DFT results

Experiment gives SnSe (Fm-3m) a volume of 27.27 Å³/atom (diffraction).
Q: What does GGA-PBE give for rock-salt SnSe (space group Fm-3m)?
A: The mean atomic volume is 27.7 Å^3/atom.

Q: What does LDA give for In3P2Sb (space group I-4m2) (remark: doubtful)?
A: The modulus of rigidity (Hill average) is 24.76 GPa, the modulus of elasticity (Hill average) is 65.17 GPa, the elastic tensor component C11 is 92.62 GPa, the elastic tensor component C12 is 40.27 GPa, the elastic tensor component C13 is 46.21 GPa and the elastic tensor component C33 is 81.64 GPa.

Experimentally, unstrained Sb (R-3m) has a volume of 30.21 Å³/atom (299 K, diffraction).
Task: estimate the GGA-PBEsol result for rhombohedral antimony (+1% biaxial strain in the (0001) plane).
Answer: mean atomic volume 30.1 Å^3/atom

Q: What does HSE06@PBE give for a two-dimensional structure of GeSe (germanium monoselenide) (+0.8% biaxial strain in its plane)?
A: The calculated band gap is 1.33 eV.